Compound & Symmetry & System & Method & Remark & Result & experiment \\
\hline
orthorhombic V3Mn5Si16 & Fmmm, #69 & (100) surface plane & r²SCAN & - & surface formation energy 1.7 J/m² & - \\
trigonal In2Al4O9 & P-3c1, #165 & interstitial hydrogen & r²SCAN & may include the filling of a band & binding energy for single-H insertion -2.67 eV & - \\
triclinic ordered Hg0.0625Zn0.9375SiN2 & P1, #1 & - & r²SCANh & - & average volume per atom 10 Å³/atom & - \\
tetragonal Nb3Pb2N & I4/mmm, #139 & - & r²SCAN & the magnetic order is undecided & net spin moment 0.1 Bohr magnetons per atom & - \\
monoclinic TeO2 (tellurium dioxide) & P2/c, #13 & - & HSE & - & calculated min. direct gap 3.77 eV & TeO2 (alpha-TeO2 (paratellurite), P41212): smallest direct gap = 3.79 eV (powder, diffuse reflectance spectroscopy) \\
cubic TiFe3Co8Ge4 & Pm-3m, #221 & - & r²SCAN & - & net spin moment 1.2 Bohr magnetons per atom & - \\
Pd3Pt3SiBi2 & P-62m & - & LDA & - & rigidity modulus 10 GPa; Young modulus 30 GPa & - \\
chalcopyrite copper gallium sulfide & - & (102) surface plane & r²SCAN+rVV10 & - & surface formation energy 0.8 J/m² & - \\
Mg2CdTeSe2 & Cmc21 & - & r²SCAN+rVV10 & - & depth of the in-gap state of the self-trapped hole 0.76 eV; STH binding energy 0.11 eV & - \\
cubic Ca4IrGa12 & Im-3m, #229 & (411) surface plane & r²SCAN & - & surface formation energy 0.8 J/m² & - \\
orthorhombic ZrTa2C3 & Fddd, #70 & interstitial hydrogen & r²SCAN & - & binding energy for single-H insertion -1.68 eV; V(host + one H atom) − V(host) 3.2 Å^3; Δμ_tot of the cell upon incorporation of a single H atom 0.00 Bohr magnetons & - \\
Na2MgSnSi4O12 & P2/c & F on O's site & the study of a defect in HSE06 (on r²SCAN's structures) & - & HSE06 dopant donor ionization energy EC − ED 1.46 eV; defect acceptor charge transition level (CTL) relative to EV from the HSE06 hybrid functional 4.17 eV; HSE06 depth of the defect's deepest level from the nearer band edge 1.46 eV & - \\
HgIn31O48 & P-1 & - & r²SCAN & - & theoretical density 7.14 g/cm3; formation energy with respect to competing phases 16 meV atom⁻¹; cohesion energy 4.43 eV/atom & - \\
orthorhombic Ni3SbAs & Pnma, #62 & (001) surface plane, slab: large & RPBE & - & adsorption energy of atomic hydrogen at the GGA-RPBE level -0.22 eV; adsorption energy of atomic oxygen at the GGA-RPBE level 0.98 eV; ΔE_H* − ΔE_O* (RPBE) -1.20 eV & - \\
tetragonal Ti2CuHg & P4/nmm, #129 & - & r²SCAN & - & bulk modulus B0 121 GPa & - \\
SrPt3Al2 & P6/mmm & - & r²SCAN & - & average volume per atom 18 Å³/atom & volume = 18.02 Å³/atom (293 K, diffraction) \\
LiAgAu2Ti2O6 & C2/m & - & r²SCAN & - & rigidity modulus 47 GPa; Young modulus 126 GPa & - \\
monoclinic HgF2·H2O & P2_1/c, #14 & - & r²SCAN with spin-orbit coupling & - & Rashba contribution to the spin texture at the conduction band edge (r2SCAN) 0.00 %; valley splitting at the valence band maximum (r2SCAN) 0.000 meV & - \\
hexagonal Ca3TeSe2 & P6_3/mmc, #194 & - & r²SCAN+rVV10 & - & average volume per atom 28 Å³/atom & - \\
Ni6SnSb & P4/mmm & - & r²SCAN & - & net spin moment 0.0 Bohr magnetons per atom & - \\
orthorhombic NbB (niobium monoboride) & Pnma, #62 & - & r²SCAN & - & formation energy from the elements -0.8 eV/atom & - \\
tetragonal Ga2S3 (gallium(III) sulfide) & I-4, #82 & - & r²SCAN+rVV10, without spin-orbit coupling, at 300 K & - & electron effective mass for density of states calculations 0.30 m_e; hole DOS mass 14.72 m_e & - \\
orthorhombic YBiAl2O6 & Pmc2_1, #26 & - & r²SCAN & - & average volume per atom 11 Å³/atom & - \\
cubic Co2GaGe & Fm-3m, #225 & (110) surface plane & RPBE & - & adsorption energy of atomic hydrogen at the GGA-RPBE level -0.06 eV & - \\
triclinic CsZn4Ga5Te3Se3S6 & P1, #1 & - & r²SCAN+rVV10 & - & theoretical density 4.76 g/cm3; formation energy with respect to competing phases 13 meV atom⁻¹; cohesion energy 3.41 eV/atom & - \\
orthorhombic BaB4N5H & Pnma, #62 & - & r²SCAN & - & formation energy with respect to competing phases 26 meV atom⁻¹ & - \\
WPt & P4/mmm & - & GGA-PBEsol & - & net spin moment 0.0 Bohr magnetons per atom & - \\
tetragonal Al3GeP2 & I-4m2, #119 & (101) surface plane & r²SCAN & - & surface formation energy 0.9 J/m² & - \\
orthorhombic Pt3Ga2Si4 & Imm2, #44 & - & r²SCAN & - & rigidity modulus 32 GPa; Young modulus 91 GPa & - \\
monoclinic CaY2ThC5 & P2/m, #10 & - & r²SCAN & - & formation energy from the elements -0.3 eV/atom & - \\
Pd6Ga2Al5 & R-3m & - & r²SCAN & - & net spin moment 0.0 Bohr magnetons per atom & - \\
tetragonal Cs2RbLuH6 & I4/m, #87 & - & HSE & - & calculated electronic band gap 4.0 eV & - \\